Simulation summary

crystal; space group; system; functional; remark; result; experiment
Mg4PdZn; C2/m, #12; -; PBEsol; -; density of states within about 0.2 eV of the Fermi level 0.272 states/eV per atom; -
vacancy-ordered double perovskite Rb2TeBr6; -; -; SCAN; -; calculated band gap 2.0 eV; band gap = 2.19 eV (experimental optical value tabulated in a review)
Ge2Si3; C2/m; (001) surface, 16.1 Å film, hydrogen-capped; PBE; -; calculated band gap 0.9 eV; -
In2GaTe3; Immm; (100) surface, 8.7 Å film; r2SCAN; -; work function 4.7 eV; -
TiSnS4; Imma, #74; (110) slab, 5.0 Å thick layer; RPBE; -; ionization energy 5.9 eV; -
ScInN2; P3m1, #156; -; PBE; -; "lattice constant a 3.561 Å; lattice constant c 5.552 Å; density 5.113 g/cm³; mean distance to the nearest neighbour 2.129 Å; mean distance from In to its 4 nearest neighbours 2.181 Å"; -
Na2HgSI; P4/mmm, #123; -; WC; -; bulk modulus 23 GPa; -
bcc K; -; (111) slab, 12.0 Å thick layer; r2SCAN; doubtful: it includes the strain energy of another functional's geometry; surface energy 0.1 J/m²; K (bcc, Im-3m): mean surface energy = 0.149 J/m²